Simulation summary

Formula  Symmetry  System  Method  Remark  Result  experiment
orthorhombic KHg2(100) slab  No. 74  10.2 Å thick  SevenNet-0 (machine-learned potential)  -  surface energy σ 0.13 J/m^2  -
tetragonal Ti2NbN3  No. 139  vanadium-for-Nb substitution, 1 out of 5  PBEsol  -  cell length a 3.007 Å; cell parameter along the c axis 12.74 Å; average nearest-neighbor distance at the 6-coordinate dopant site 2.092 Å; ΔV/V (per-atom volumes) -1.500 %  -
trigonal InGa3Se2S2  No. 156  Ge-for-Ga substitution (Ge_{Ga}) (next to 1 Ga and 3 S), 8.33% Ge doping  PBE+D3(BJ)  doubtful: the moment doesn't fit the electron count, so bands are partly filled on this k-mesh  calculated HOMO-LUMO gap 0.000 eV  -
tetragonal MgIn3(100) slab  No. 139  11.5 Å thick  PBE  -  ⟨dNN⟩ 3.252 Å; distance between the top and bottom atomic planes of the slab 9.582 Å; shortest interatomic distance d_min 3.183 Å  -
epsilon-cobalt monosilicide(001) slab  -  13.2 Å thick  LDA  -  work function φ 4.77 eV  CoSi (P213): work function 4.87 eV (polycrystal)
rhombohedral TiCrC2(11-20) slab  No. 166  8.8 Å thick  PBEsol  doubtful  work function φ 4.49 eV  -
cubic NaBiSe2  No. 227  -  LDA  doubtful: it includes the strain energy of another functional's geometry  ΔHf -0.78 eV/atom  -
YMnAl  -  (100) film, about 10 Å thick (on the ordered crystal's own axes), with As for the outermost Al  r²SCAN  -  magnetic moment 1.20 μ_B/atom  -
trigonal Cd6Mg5HgS6Te6  No. 157  -  HSE06  -  calculated electronic band gap 1.28 eV  -
delafossite PdCoO2  R-3m  (11-20) surface, 8.4 Å film  r²SCAN  -  work function φ 4.59 eV  PdCoO2 (R-3m): work function 7.8 eV (single crystal, (0001) face, scanning tunnelling microscopy)
B2 NiMn(110) slab  No. 221  8.1 Å thick  PBEsol  -  work function φ 4.73 eV  -
rhombohedral In3AlS6  No. 146  Hg-for-In substitution (Hg_{In}) (site 1 of 3), 1 out of 9  PBE+D3  doubtful: the moment doesn't fit the electron count, so bands are partly filled on this k-mesh  total spin moment ms of the cell 0.750 Bohr magnetons; maximum local spin moment 0.118 Bohr magnetons  -